Volume: theory against experiment

AlI3Cl6 (C2/c)
- calculated, DFT-r2SCAN: 35.14 Å³/atom
- calculated, r²SCAN+rVV10: 31.96 Å³/atom
- experiment: 32.59 Å³/atom (diffraction)

CdSeO4·H2O (P21/c)
- calculated, DFT-r2SCAN: 11.6 Å³/atom
- experiment: 11.59 Å³/atom (diffraction)

MoP2O7 (Pa-3)
- calculated, r²SCAN+U: 14.2 Å³/atom
- experiment: 12.53 Å³/atom (diffraction)

LaRhAs (I41md)
- calculated, DFT-PBE: 22.26 Å³/atom
- calculated, r²SCAN+SOC: 22.03 Å³/atom
- calculated, DFT-PBEsol: 21.38 Å³/atom
- calculated, DFT-HSE06: 21.76 Å³/atom
- calculated, DFT-r2SCAN: 22.03 Å³/atom
- experiment: 21.84 Å³/atom (diffraction)

C5H8Cl3GaN2 (C2/c)
- calculated, r²SCAN+rVV10: 12.46 Å³/atom
- experiment: 12.89 Å³/atom (100 K, diffraction)

Th7Ni3 (P63mc)
- calculated, DFT-PBE: 26.11 Å³/atom
- calculated, DFT-r2SCAN: 25.9 Å³/atom
- experiment: 26.23 Å³/atom (diffraction)

Nd3IrO7 (P21/c)
- calculated, DFT-r2SCAN: 13.98 Å³/atom
- experiment: 13.83 Å³/atom (diffraction)

CH6N6O5 (P-1)
- calculated, r²SCAN+rVV10: 8.46 Å³/atom
- experiment: 9.10 Å³/atom (293 K, diffraction)